Calculated properties

Task: estimate the r²SCAN result for WPdTe<sub>3</sub>Se [P3m1] (remark: doubtful: it relaxed to a cell whose proportions differ from the given one's by over 8%).
Answer: computed band gap 0.0 eV

Q: What does HSE give for niobium carbide [P-6m2] (+0.8% strain applied along the [0001] axis)?
A: The computed band gap is 0.0 eV.
Experimentally, unstrained NbC (Fm-3m) has a band gap of 0 eV (a metal, no gap).

Task: estimate the PBEsol+DMFT result for TaMoN2 [Pmma].
Answer: computed band gap 0.0 eV

Task: estimate the HSE result for BeCaO<sub>2</sub> [I-42d] (+1.5% equibiaxial strain in (001), other strain components zero).
Answer: computed band gap 6.4 eV

Q: What does GLLB-SC give for Hf<sub>4</sub>ZrS<sub>6</sub>Se<sub>4</sub> [P3m1] (at 0.5 gigapascals)?
A: The computed band gap is 1.3 eV.

Task: estimate the HSE result for ReFe [Pmma].
Answer: computed band gap 0.0 eV

Task: estimate the M05-2X result for CSi5 [C222] (+3% biaxial strain in the (010) plane).
Answer: computed band gap 2.5 eV

Task: estimate the PBEsol+DMFT result for BaVO<sub>2</sub>H [P4/mmm].
Answer: computed band gap 0.0 eV